DFT results

Formula & Space group & System & expt. & Theory & Remark & Result \\
\hline
NaYMn2O6 & P-6m2 & - & - & GGA-PBE & - & largest spin moment on one atom 2.676 μB \\
NiMn & Amm2 & at 10 GPa & NiMn (P4/mmm) at ambient pressure: volume 11.89 Å³/atom (diffraction) & GGA-PBEsol & - & volume 10.2 Å³/atom \\
orthorhombic Mo2WTaS8 & Pmm2, No. 25 & -1.6% [001] uniaxial strain & - & PBE+D3(BJ) & - & lattice constant a 3.204 Å; lattice constant b 11.98 Å; lattice constant c 5.444 Å; density 6.459 g/cm³; mean distance to the nearest neighbour 2.403 Å; shortest distance from S to its first shell of neighbours 2.395 Å \\
cubic TiSrO3 & Pm-3m, No. 221 & - & - & WC & doubtful & hole mass (harmonic mean over directions) 1.123 m_e \\
monoclinic FeCrAg2O4 & C2, No. 5 & - & - & PBE+U & - & largest spin moment on one atom 4.290 μB \\
monoclinic Ga6Se5S & Cm, No. 8 & - & - & r2SCAN+rVV10 & - & hole mass (harmonic mean over directions) 0.283 m_e \\
ReMoSe4 & - & freestanding sheet, uniaxial ΔL/L_0 = +0.8% along the in-plane direction orthogonal to a shortest lattice vector & - & r²SCAN & - & calculated band gap 0.00 eV \\
HfTi2O6 & C222 & - & - & GGA-PBEsol & - & calculated band gap 3.67 eV \\
orthorhombic InAuH4 & Cmmm, No. 65 & - & - & PBE+D3(BJ) & - & density 7.457 g/cm³; mean distance to the nearest neighbour 1.712 Å; lattice constant a 5.566 Å; lattice constant b 6.558 Å; lattice constant c 3.853 Å; mean distance from the In site to its 2 nearest neighbours 1.765 Å \\
ZrHfS4 & - & freestanding sheet, in-plane ε_xx = ε_yy = -1% & - & GGA-PBEsol & - & hole mass (harmonic mean over directions) 0.235 m_e; energy relative to the unstrained cell 2.635 meV/atom; mean in-plane stress, positive in tension -1.007 N/m \\
rhombohedral Cu2Ni2Co & R-3m, No. 166 & -0.5% biaxial strain parallel to (0001) & - & GGA-PBEsol & - & density of states within about 0.2 eV of the Fermi level 0.958 states/eV per atom; spin polarisation near the Fermi level -64.00 %; largest spin moment on one atom 1.642 μB; energy relative to the unstrained cell 0.776 meV/atom; mean in-plane stress, positive in tension -2.210 GPa \\
Hf4S7Se & P3m1 & - & - & PBE+D3(BJ) & - & lowest optical phonon at the zone centre (negative if imaginary) 57.50 cm⁻¹ \\
tetragonal PbZrBa2O6 & P4/mmm, No. 123 & -1.2% biaxial strain parallel to (001) & - & AM05 & - & hole mass (harmonic mean over directions) 1.415 m_e \\
tetra-auricupride (CuAu) & - & under 6 GPa pressure & CuAu (P4/mmm) at ambient pressure: volume 14.39 Å³/atom (diffraction) & MS2 & - & volume 13.8 Å³/atom \\
Sn2TiZrS8 & - & freestanding sheet, in-plane ε_xx = ε_yy = +1.5% & - & LDA & - & work function 6.61 eV \\
trigonal Mo3VSTe7 & P3m1, No. 156 & - & - & r2SCAN+rVV10 & - & net moment 0.08 μB/atom \\
orthorhombic HgVLu & Fmm2, No. 42 & - & - & HSE06 & - & net moment 0.00 μB/atom \\
orthorhombic Ba2Ge2O5S & Pmm2, No. 25 & - & - & GGA-PBE & - & volume 16.1 Å³/atom \\
orthorhombic S3O4 & Pmmm, No. 47 & - & - & PBE+D3(BJ) & - & energy of formation 0.01 eV/atom \\
monoclinic NbTaO5 & P2/m, No. 10 & +0.75% biaxial strain parallel to (001) & - & HSE06@PBE & - & calculated smallest direct gap 4.492 eV \\
cubic NaH & Fm-3m, No. 225 & [001] axis strained by +2.4%, remaining dimensions unchanged & unstrained NaH (Fm-3m): highest zone-centre phonon 500.3 cm⁻¹ (powder, zone-centre TO phonon) & GGA-PBEsol & without LO-TO splitting & top optical phonon 534 cm-1 \\
rhombohedral V2TiSi2C5 & R3m, No. 160 & fixed TiMo2Si2C5 cell & - & MS2 & - & net moment 0.05 μB/atom \\
BiSbS3 & - & freestanding sheet, uniaxial ΔL/L_0 = +0.75% along the in-plane direction orthogonal to a shortest lattice vector & - & r²SCAN & - & energy relative to the unstrained cell 0.320 meV/atom; uniaxial stress, positive in tension 0.551 N/m \\
In3GaP4 & P3m1 & -1% uniaxial strain along [1-100] & - & r²SCAN & - & energy relative to the unstrained cell 0.770 meV/atom; uniaxial stress, positive in tension -0.990 GPa \\
trigonal NaAsSeTe & P3m1, No. 156 & - & - & GGA-PBE & - & hole mass (harmonic mean over directions) 0.213 m_e \\
monoclinic ZrHf3S6Se2 & Cm, No. 8 & - & - & MACE-MPA-0+D3(BJ) (machine-learned potential) & - & volume 22.3 Å³/atom \\
beta-V2N & - & -0.5% [11-20] uniaxial strain & - & GFN1-xTB (tight binding) & - & energy relative to the unstrained cell 0.067 meV/atom; uniaxial stress, positive in tension -0.867 GPa \\
RbMn3As5O19 & Cm & - & - & r²SCAN & - & net moment 0.32 μB/atom \\
rhombohedral PbSb2O6 & R3, No. 146 & - & - & GGA-PBEsol & - & elastic Debye temperature 267.6 K \\
In2TeSe & - & freestanding sheet, in-plane ε_xx = ε_yy = +2.25% & - & HSEsol & doubtful: the step to a band edge, which was taken from another method's bands, may not hold here & ionization energy 5.89 eV \\
rhombohedral Y2O3 & R-3c, No. 167 & -1.5% biaxial strain parallel to (0001) & unstrained Y2O3 (cubic, Ia-3): density 5.03 g/cm³ (X-ray density) & GGA-PBE & - & lattice constant a 5.717 Å; lattice constant c 15.42 Å; density 5.154 g/cm³; mean distance to the nearest neighbour 2.225 Å; shortest distance from O to its first shell of neighbours 2.225 Å; longest distance from O to its first shell of neighbours 2.358 Å \\
tetragonal Ni5PdFeMn & P4/mmm, No. 123 & (001) biaxial strain, ε_∥ = -2.25%, ε_⊥ = 0 & - & GGA-PBEsol & - & net moment 1.16 μB/atom \\